First-principles data

compound  space group  theory  volume [Å³ per atom]  measured
orthorhombic BiSbSe3  Pnma  r²SCAN+rVV10  28.3  -
hexagonal GaV₃C₂  P6₃/mmc, No. 194  r²SCAN  10.8  -
triclinic Pd₇₂MgSi₂₃  P1, No. 1  r²SCAN  14.5  -
tetragonal Ga₇Mg₁₆BiAg₈Te₃₂  I-42m, No. 121  HSEsol  31.8  -
trigonal ScCuS₂  P3m1, No. 156  PBEsol  17.5  volume 18.40 Å³/atom (diffraction)
orthorhombic Sb₂TeSe₅  Cmcm, No. 63  r²SCAN+rVV10  31.7  -
tetragonal NiCd₇Cu₁₆O₃₂  I-4, No. 82  r²SCAN+U  10.5  -
triclinic ZrFe₈Mn₇La₈Ca₈O₄₈  P1, No. 1  HSE06  11.4  -
Sc2Zr5O13  R3  PBEsol  11.3  -
trigonal SnTl₂Sb₂Te₆  P-31m, No. 162  r²SCAN+rVV10  34.8  -
hexagonal In₃Nd₁₀Te₃  P-62m, No. 189  r²SCAN+rVV10  30.8  -
Mg2TeO5  C2/c  HSE06  11.1  -